Computed values

CsSiHSe (C2/m)
functional: r2SCAN+rVV10
ΔEf: -0.72 eV atom⁻¹

ZrCoNiSi2 (P4/nmm)
functional: r2SCAN
ΔEf: -0.79 eV atom⁻¹

RbAl(SO4)2 (P-3m1)
functional: r2SCAN
r2SCAN-calculated ε_inf: 2.26

LaZnGa (P63mc)
functional: r2SCAN
average volume per atom: 23.1 Å³ per atom

Th2TlCN (I-4m2)
functional: r2SCAN
average volume per atom: 23.1 Å³ per atom

GaAs, doped with 10^18 cm⁻³ Zn, grown at 520 °C with anion share 0.5
functional: VASP (PBEsol)
decimal logarithm of the hole number density per cubic centimetre: 17.95
log10 of the solubility limit in cm⁻³: 20.31
chemical potential excess over saturation: -0.717 eV

GaP with 20% AlP, doped with 10^17.72 cm⁻³ Be, grown at 1000 °C with anion share 0.45 and 10^−1 bar of hydrogen, annealed at 550 °C
functional: VASP (PBEsol)
decimal logarithm of the hole number density per cubic centimetre: 17.65
acceptor level measured from the valence-band edge: 0.0476 eV
log10 of the compensating charge concentration in cm⁻³: 13.06
chemical potential excess over saturation: -1.13 eV

defect complex of a threefold-coordinated vacancy with adjacent titanium and scandium impurities in HfO2 at Δμ(O) = −4.5 eV
functional: VASP (PBEsol, Makov-Payne)
optical depth of the first trapped electron: 2.08 eV
Eb: 1.42 eV

NaTa(BO3)2 (R-3)
functional: r2SCAN
calculated direct band gap: 4.83 eV

MgZrAs2 (100) surface (I41/amd)
functional: RPBE
RPBE adsorption energy of H: 0.55 eV
adsorption energy of CO calculated with the RPBE functional: -0.56 eV
energy of adsorption of H minus that of CO using the Hammer–Hansen–Nørskov revised PBE (RPBE) functional: 1.11 eV

Cs2ZrCl6 (Fm-3m)
functional: HSE06
calculated band gap Eg: 4.95 eV
experimental value: Cs2ZrCl6 (Fm-3m): optical gap = 4.77 eV (nanostructure, UV-visible absorption onset)

Mg impurity in Al24Ga12N36
functional: HSE06 multiphonon capture (equal parabolas, linear coupling) plus radiative capture
common logarithm of the hole capture coefficient Ch: -3.96 cm³/s